Calculated properties

At the HSE06 level, Mg substituting for Cu in Cu2MnZrS4 in Fmm2 (1 in 8) shows a computed maximum bandgap in the neighbourhood of the Fermi energy of 1.284 eV, a computed occupied-unoccupied gap of 0.883 eV, a net spin magnetisation per cell of 1 μ_B and a max. atomic spin moment ms of 4.447 μ_B.
According to B3LYP, a neutral As-on-In antisite (next to 2 As and 2 P) in In5Ga3P3As5 in Pmm2 (32-atom cell) has a computed maximum bandgap in the neighbourhood of the Fermi energy of 0.577 eV and a computed occupied-unoccupied gap of 0.577 eV.
At the HSE06 level, CdSiPAs in I212121 shows a computed maximum bandgap in the neighbourhood of the Fermi energy of 1.862 eV and a computed occupied-unoccupied gap of 1.862 eV.
According to HSE06, Zn substituting for Al (6-fold site) in a sheet of Al2S3 (1 in 8) has a computed maximum bandgap in the neighbourhood of the Fermi energy of 3.262 eV, a computed occupied-unoccupied gap of 0.121 eV, a net spin magnetisation per cell of 1 μ_B and a max. atomic spin moment ms of 0.193 μ_B.
According to PBE0, ZnC4H4O4 in C2, No. 5 has a computed maximum bandgap in the neighbourhood of the Fermi energy of 7.742 eV and a computed occupied-unoccupied gap of 7.742 eV.
At the HSE06 level, a Mn(Mg) center in post-perovskite MgGeO3 (1-in-6 replacement) shows a computed maximum bandgap in the neighbourhood of the Fermi energy of 3.275 eV, a computed occupied-unoccupied gap of 3.275 eV, a net spin magnetisation per cell of 5 μ_B and a max. atomic spin moment ms of 4.574 μ_B. Experimentally, undoped MgGeO3 (Pbca) has an optical gap of 5.68 eV (polycrystal, 295 K, diffuse reflectance).
At the r2SCAN+rVV10 level, a neutral Ga vacancy (site 2 of 3) in Ga3Al2N2P3 in Cm (30-atom cell) (remark: doubtful: the moment doesn't fit the electron count, so bands are partly filled on this k-mesh) shows a computed maximum bandgap in the neighbourhood of the Fermi energy of 0.858 eV and a computed occupied-unoccupied gap of 0.000 eV.
According to LDA, NaK2BP2 in C2/m, No. 12 has a computed maximum bandgap in the neighbourhood of the Fermi energy of 1.574 eV and a computed occupied-unoccupied gap of 1.574 eV.